crystal, space group, theory, modulus of rigidity [GPa], Young's modulus [GPa], measured
monoclinic ScHf₅S₈, C2/m, DFT (r2SCAN), 55, 140, -
hexagonal MgAl₃, P6₃/mmc, DFT (r2SCAN), 24, 64, -
triclinic Sc₄V₂O₁₁, P1̄, r2SCAN+U, 57, 146, -
rhombohedral Ni₃Al₂Si₃, R3m, DFT (r2SCAN), 97, 243, -
BeGeAs2, I-42d, r2SCAN+rVV10, 59, 141, -
triclinic PdV₂O₆, P1̄, r2SCAN+U, 45, 113, -
TiIr, P4/mmm, DFT (PBEsol), 88, 236, -
monoclinic VAl₄, C2/m, DFT (r2SCAN), 87, 210, -
trigonal RbLa₃Hf₄Ta₂Te₂O₂₄, P3̄, DFT (r2SCAN), 41, 107, -
tetragonal La₅In₃O, I4/mcm, DFT (r2SCAN), 26, 66, -
rhombohedral Fe₆GeSb₃, R3m, DFT (r2SCAN), 51, 133, -
tetragonal Fe₄CoSiB₂, I4/mcm, DFT (r2SCAN), 110, 280, -
hexagonal KC₇Bi₃, P6/m, r2SCAN+rVV10, 41, 100, -
orthorhombic Be₂(BO₃)F, Pbca, DFT (r2SCAN), 60, 139, -
trigonal Sr₂OF₂, P3̄m1, DFT (r2SCAN), 35, 92, -
rhombohedral Mg₃V₃O₈, R3̄m, DFT (r2SCAN), 73, 191, -
monoclinic KBa₁₄GdNi₁₆O₃₂, Pm, r2SCAN+U, 28, 75, -
orthorhombic CaRh₃Si₂, Imma, DFT (r2SCAN), 89, 226, -
tetragonal Rh₄PdCu₄Zn₇Ge₂, P4/mmm, r2SCAN+rVV10, 57, 153, -
hexagonal Hf₂In₂N, P6̄m2, DFT (r2SCAN), 54, 139, -
orthorhombic In₄SnSe₂S₆, Pmma, r2SCAN+rVV10, 23, 59, -
t-hafnium(IV) oxide, -, DFT (r2SCAN), 64, 173, "HfO2 (P21/c): shear modulus 109.2 GPa (powder, sonic resonance at room temperature); HfO2 (monoclinic, P21/c): Young's modulus 240 GPa (298 K)"
cubic Hf₃Ru₄Bi, Im3̄m, r2SCAN+rVV10, 67, 180, -
orthorhombic Pt₂PdSi, Cmcm, DFT (r2SCAN), 68, 185, -